Cu₅Al₆ in Immm, lattice parameters set to Pt₅Al₆ values / HSE06 hybrid DFT / computed energy band gap 0.00 eV
ordered W₀.₅Mo₀.₅AsBr in P3m1, (0001) plane strained biaxially by +1% / HSE06+D3(BJ) / computed energy band gap 1.06 eV
Ru₃Se₄ in R-3m / rev-vdW-DF2 / computed energy band gap 0.00 eV
ordered Y₃Sc₀.₅In₀.₅N₄ in P2/m, uniaxial strain ∥ [100]: +0.8% / GW (G0W0@PBEsol) / computed energy band gap 1.12 eV
zinc diphosphide (ZnP₂) in Pna2₁, at a pressure of 20 GPa / HLE17 / computed energy band gap 1.95 eV; vs expt.: ZnP2 (P41212) at ambient pressure: band gap = 2.21 eV (optical spectra)
PbO2 in I4/m / r2SCAN meta-GGA / computed energy band gap 0.65 eV; vs expt.: PbO2 (β, P42/mnm): optical gap = 1.7 eV
Hf₃Zr₂TiCu₆ in Cmm2 / GGA-PBEsol / computed energy band gap 0.00 eV
BiN₂F₅ in Immm, (100) biaxial strain, ε_∥ = +3%, ε_⊥ = 0 / HSE06+D3 / computed energy band gap 4.50 eV
Pd₂GeS₆ in C2/m / HSE06+D3(BJ) / computed energy band gap 1.04 eV
Ag₃NbSeTe₃ in Ima2, ordered Cm structure with 42% unlike-atom pairs / mBJ / computed energy band gap 1.28 eV
ReSnTeS₂Se in Cm, (010) plane strained biaxially by +1.5% / r2SCAN meta-GGA / computed energy band gap 0.00 eV
Cd3HgTe4 in Pc / HSE06 hybrid DFT / computed energy band gap 1.05 eV; vs expt.: Cd0.75Hg0.25Te (alloy, F-43m): optical gap = 1.03 eV (film, electrodeposited, annealed at 300 C, optical absorption)